When a (100)-oriented surface of monoclinic VAu (space group P21/m) (5.5-Å-thick slab) is calculated with HISS, the density of states within about 0.2 eV of the Fermi level is 0.557 states/eV per atom.

We ran B1WC on the point defect Va(Sb)[0] in cubic NaLi2Sb (space group Fm-3m) (32-site supercell) (remark: doubtful) and found that its calculated widest gap near the Fermi level is 0.289 eV and its net spin moment of the cell is 1 μB.

When the point defect Sn(Sb) (next to 3 Ag) in hexagonal Ba2AgAuSb2 (space group P-6m2) (substituted fraction x = 1/8) is calculated with MVS, the density of states within about 0.4 eV of the Fermi level is 0.189 states/eV per atom.

When tetragonal ruthenium dioxide (RuO2) (space group P42/mnm) is calculated with DFT-HSE06, the density of states within about 0.4 eV of the Fermi level is 0.226 states/eV per atom.

When a (110)-oriented surface of tetragonal Y2Sc3 (space group I4/mmm) (7.1-Å-thick slab) is calculated with DFT-r2SCAN (remark: doubtful: it includes the strain energy of another functional's geometry), the surface energy is 1.12 J/m2.

When monoclinic ordered CdGa4P4Se0.5S0.5 (space group Pm) is calculated with HSE12s (remark: doubtful: it includes the strain energy of another functional's geometry), the energy of mixing from CdGa4P4S and CdGa4P4Se in the R3m structure is 0.286 meV/atom.

When a (311)-oriented surface of silicon-I (H-capped slab of thickness 13.1 Å) is calculated with HISS, the calculated band gap is 1.95 eV. Measurements on bulk Si (diamond cubic, Fd-3m) find a band gap of 1.1 eV.

We ran DFT-PBEsol on Cu3AgCd2Sn2Se8 (space group C2) and found that its energy of mixing from Cu2CdSnSe4 and Ag2CdSnSe4 in the I-42m structure is 2.045 meV/atom.

We ran DFT-HSE06 on a neutral V vacancy in KVCl6 (space group F-43m) (32-atom cell) and found that its calculated gap between filled and empty levels is 1.053 eV, its net spin moment of the cell is 1 μB and its largest spin moment on one atom is 0.953 μB.

When the point defect Zn(i)[0] in triclinic ZnInGaSe3Te (space group P1) (35-site supercell) is calculated with DFT-r2SCAN, the calculated widest gap near the Fermi level is 1.379 eV and the calculated gap between filled and empty levels is 0.000 eV.

When triclinic Mg3MnSn2Br18 (space group P-1) is calculated with PBEsol+DMFT, the largest lasting moment of a d shell in the paramagnet is 3.459 μB and the largest instantaneous moment of a d shell is 3.657 μB.

We ran r²SCAN+SOC on the point defect Cd(In) in monoclinic Mg2La3In (space group C2/m) (substituted fraction x = 1/4) (remark: doubtful: it includes the strain energy of another functional's geometry) and found that its substitution energy is 0.60 eV.

When the (110) surface of Co2Pt2NiAl (space group P4mm) (7.6 Å film) is calculated with DFT-HSE06, the calculated band gap is 0.00 eV.

We ran r²SCAN+SOC on the point defect Ge(Si) (4-fold site) in orthorhombic Y2Ni4AlSi3 (space group C222) (substituted fraction x = 1/9) and found that its density of states within about 0.4 eV of the Fermi level is 0.561 states/eV per atom.

When the point defect Va(Hf)[0] in tetragonal ordered Hf0.25Zr0.25Ti0.5N (space group P4/mmm) (32-site supercell) is calculated with PBEsol+DMFT, the largest lasting moment of a d shell in the paramagnet is 0.121 μB and the largest instantaneous moment of a d shell is 1.423 μB.

When the (100) surface of WRh3 (space group I4/mmm) (3.8 Å film) is calculated with DFT-HSE06, the density of states within about 0.2 eV of the Fermi level is 0.792 states/eV per atom.

We ran DFT-r2SCAN on a (110)-oriented surface of orthorhombic YSc2Cu (space group Cmcm) (8.5-Å-thick slab) and found that its density of states within about 0.2 eV of the Fermi level is 1.277 states/eV per atom.

When a (11-20)-oriented surface of rhombohedral nickel(II) telluride (NiTe) (space group R3m) (10.3-Å-thick slab) is calculated with optB88-vdW, the work function is 4.70 eV.

When the point defect Cs(Ba) in tetragonal BaRh2Zn2 (space group I4/mmm) (substituted fraction x = 1/5) is calculated with DFT-r2SCAN, the lattice constant a is 4.522 Å, the lattice constant c is 10.76 Å, the mean distance from the doped site to its 18 nearest neighbours is 3.672 Å and the change in volume per atom is 7.493 %.

When orthorhombic Cd2GaNO2 (space group Cmc21) is calculated with DFT-HSE06, the volume is 14.5 Å³/atom.

We ran DFT-HSE06 on the point defect Pd(Ru) in tetragonal Ca2Ru2O7 (space group I41/amd) (substituted fraction x = 1/8) (remark: doubtful: the cells may differ in a second way, such as a distortion that only some of them made, so their differences needn't come from the stated change) and found that its substitution energy is 1.61 eV.

We ran PBEsol+D3 on rhombohedral NaLuPo2 (space group R-3m) and found that its mean electron mass is 0.41 m_e.

When orthorhombic PuOsB4 (space group Cmmm) is calculated with DFT-r2SCAN (remark: not the ground state), the net moment is 0.80 μB/atom.

We ran r²SCAN+rVV10+SOC on the (101) surface of Ti3Ru2Pt (space group P4/mmm) (11.7 Å film) and found that its work function is 3.76 eV.

When Sn4AsTe2S (space group P2/m) is calculated with HSEsol, the density of states within about 0.4 eV of the Fermi level is 0.332 states/eV per atom.

When the (11-20) surface of NiAgCu5 (space group R3m) (3.9 Å film) is calculated with r²SCAN+rVV10, the work function is 4.44 eV.

When the point defect Va(Sr)[0] in orthorhombic SrCu3O4 (space group Cmmm) (32-atom supercell, referenced to the pure elements) is calculated with DFT-PBEsol (remark: doubtful), the defect formation energy is 6.26 eV.

We ran SevenNet-0 (machine-learned potential) on monoclinic Sr2Li2CuAgO4 (space group C2) and found that its transverse speed of sound in a polycrystal is 2.312 km/s and its elastic Debye temperature is 311.6 K.

We ran DFT-PBEsol on the point defect Mg(La)[0] (site 2 of 4) in tetragonal MgLa9Sn2 (space group P4/mmm) (24-site supercell) and found that its density of states within about 0.4 eV of the Fermi level is 1.227 states/eV per atom.

When the (0001) surface of BaMg3 (space group P63/mmc) (10.7 Å film) is calculated with DFT-PBEsol, the density of states within about 0.2 eV of the Fermi level is 1.025 states/eV per atom.

When triclinic Mg9AlPd4Cu2 (space group P1) (close dopant pair) is calculated with rMS-RPBEl, the density of states within about 0.4 eV of the Fermi level is 0.331 states/eV per atom.

When a (11-20)-oriented surface of hexagonal AuInBi (space group P63mc) (4.5-Å-thick slab) is calculated with DFT-HSE06, the density of states within about 0.2 eV of the Fermi level is 0.606 states/eV per atom.